First-principles data

Compound & Space group & Case & Theory & Remark & Calculated band gap [eV] & expt. \\
\hline
CaIn$_4$Sn$_4$ & I4/mmm, no. 139 & - & DFT-r2SCAN & - & 0.00 & - \\
Ag2AlBO4 & I-4 & - & B3LYP & - & 2.81 & - \\
TiSi$_2$O$_6$ & C2, no. 5 & - & DFT-HSE06 & - & 6.13 & - \\
ilmenite-type LiAsO$_3$ & - & - & G0W0 with spin-orbit coupling & - & 7.09 & - \\
In4Te7Se3 & Pm & - & G0W0 with spin-orbit coupling & - & 1.17 & - \\
Nb2SiTe4 & C2/c & no spin & r2SCAN+rVV10 & - & 0.00 & Nb2SiTe4 (monoclinic layered, P21/c): band gap = 0.3 eV (single crystal, 77 K, ARPES) \\
BaMgZnP$_2$ & P3m1, no. 156 & - & r2SCAN+rVV10 & - & 1.19 & - \\
Sb$_6$Te$_{13}$ & P-3m1, no. 164 & - & r2SCAN+rVV10 & - & 0.00 & - \\
GaAsSe & R-3m & - & DFT-HSE06 & - & 0.97 & - \\
SrThAsP & F-43m, no. 216 & - & DD-RSH-CAM with spin-orbit coupling & - & 0.49 & - \\
NaMo3Tc3Te3Se5 & R3 & - & DFT-HSE06 & - & 1.48 & - \\
NiPtS$_2$ & Pmmm, no. 47 & - & DFT-HSE06 & - & 1.01 & - \\
BaNd2MnSeS4 & I4/mcm & - & DFT-HSE06 & 4f levels left out & 1.83 & - \\
RbTiO(NO$_3$)$_3$ & P2$_1$, no. 4 & - & DFT-HSE06 & - & 4.45 & - \\
ZrSn2Se4 & Pbam & - & DFT-HSE06 & - & 1.01 & - \\
Ba$_6$V$_4$SeS$_{15}$ & R3m, no. 160 & - & DFT-HSE06 & - & 2.13 & - \\
MnGa$_4$As$_4$Se & R3m, no. 160 & - & DFT-HSE06 & - & 1.15 & - \\
AgCuHgSiTe4 & I-4 & - & DFT-r2SCAN & - & 0.58 & - \\
CdIn$_7$Ga$_2$ON$_9$ & Pmc2$_1$, no. 26 & - & DFT-r2SCAN & - & 0.33 & - \\
Mg$_3$CdSb$_8$ & C222, no. 21 & - & DFT-HSE06 & - & 1.25 & - \\
CaCu$_5$ & P6/mmm, no. 191 & - & DFT-PBEsol & - & 0.00 & - \\
Y$_2$ReO$_5$ & I4/m, no. 87 & - & DFT-HSE06 & - & 2.02 & - \\
GaAlF$_6$ & R-3, no. 148 & - & DD-r2SCANH with spin-orbit coupling & - & 13.12 & - \\
SrHfGeO$_5$ & C2/c, no. 15 & - & DFT-HSE06 & - & 5.47 & - \\
KSbO$_5$H$_4$ & P4/m, tetragonal & - & DFT-HSE06 & - & 3.96 & - \\
Pd$_6$CeO$_8$ & Pm-3, cubic & - & DFT-HSE06 & - & 0.53 & - \\
Ir$_3$PtGe$_4$ & Pm, no. 6 & - & DFT-r2SCAN & - & 0.00 & - \\
TlCu$_2$SbS$_4$ & Ama2, no. 40 & - & DFT-HSE06 & - & 1.64 & - \\
BaLa$_2$WO$_7$ & P2$_1$/c, no. 14 & - & DFT-HSE06 & - & 4.38 & - \\
Ga$_2$As$_2$HBr & R3m, no. 160 & - & DFT-HSE06 & - & 1.85 & - \\
GaAlSb$_2$ & P3m1, no. 156 & - & DFT-HSE06 & - & 1.08 & - \\
GeSi & P-3m1, no. 164 & - & DFT-HSE06 & - & 0.74 & Si0.5Ge0.5 (alloy, amorphous): optical gap = 1.45 eV (film, hydrogenated a-Si,Ge:H, about 50 at.% Ge, glow discharge, Tauc plot) \\